orthorhombic NbTi3 [Amm2] | SCAN (remark: doubtful: it includes the strain energy of another functional's geometry) | formation enthalpy 0.05 eV atom⁻¹
tetragonal PbZnCu2S4 [I-42m] | LDA | average DOS within approximately ±0.2 eV of the Fermi level 0.289 states/eV per atom
tetragonal HgAg2GeS4 [I-42m] | PET-OMAD-S (machine-learned potential) | lowest zone-center optical phonon frequency (negative if imaginary) 31.91 1/cm
tetragonal ZnAgZr2 [P4/mmm] | r²SCAN (remark: without LO-TO splitting) | top zone-centre optical mode 183 1/cm
trigonal Zr3Se5Te [P3m1] | BEEF-vdW | formation enthalpy -1.26 eV atom⁻¹
Mg3CuZn2 [P4/mmm] | HSE12+SOC | calculated bandgap 0.00 eV
orthorhombic PbGe3Si [Imm2], -1.5% [010] uniaxial strain | PET-MAD-S 1.6 (machine-learned potential) (remark: without LO-TO splitting) | top zone-centre optical mode 429 1/cm
monoclinic Sc6As2PSe3 [C2/m] | AM05 | atomic volume 19.5 Å³ per atom
trigonal W7Ti2 [P-3m1] | LDA | average DOS within approximately ±0.2 eV of the Fermi level 0.720 states/eV per atom
tetragonal BaSe3 (barium triselenide) [P-42_1m], lattice parameters set to BaTe3 values | LDA | calculated bandgap 0.79 eV; vs experiment: unstrained BaSe3 (P-421m): band gap 1.6 eV (powder, optical absorption edge)
orthorhombic AgRuO3 [Pmmm] | RPA@r2SCAN | formation enthalpy -0.65 eV atom⁻¹
hexagonal Zn4Sc3Si2 [P-62m] | PET-MAD-S 1.6 (machine-learned potential) | lowest zone-center optical phonon frequency (negative if imaginary) 128.1 1/cm
TaNb2S6 [Cm] | r2SCAN+D3(BJ) | formation enthalpy -1.28 eV atom⁻¹
tetragonal IrCeSi3 [I4mm] | SevenNet-0 (machine-learned potential) (remark: without LO-TO splitting) | top zone-centre optical mode 377 1/cm
MnHfBr6 [R-3] | HISS (remark: doubtful) | hole eff. mass (directional harmonic avg.) 0.968 m₀
monoclinic AgBS2 [C2/m] | PET-MAD-S 1.6 (machine-learned potential) | atomic volume 18.4 Å³ per atom
orthorhombic VB (vanadium monoboride) [Pnma] | SevenNet-0 (machine-learned potential) | lowest zone-center optical phonon frequency (negative if imaginary) 174.6 1/cm
Zn2STe [P3m1] | r²SCAN | atomic volume 23.9 Å³ per atom
monoclinic Co2MgSr3O6 [C2] | PBEsol (remark: not the ground state) | formation enthalpy -2.01 eV atom⁻¹
trigonal HgCd7Te8 [P3m1] | TM | calculated minimum direct band gap 0.589 eV
orthorhombic RhCoIr2Ba2B4 [C222] | PBEsol (remark: doubtful: it relaxed to a cell whose proportions differ from the given one's by over 8%) | aggregate compressional wave velocity VP 4.642 km/s | vt (polycrystal) 2.646 km/s | Debye temperature derived from elastic moduli 343.5 K
monoclinic VAg2PO6 [C2/m], at a pressure of 2 GPa | r²SCAN | ε(0) 15.6
orthorhombic CuRu [Amm2] | r2SCAN+rVV10 | average DOS within approximately ±0.2 eV of the Fermi level 0.902 states/eV per atom
tetragonal AuRbS2 [P4/mbm] | r²SCAN | atomic volume 26.8 Å³ per atom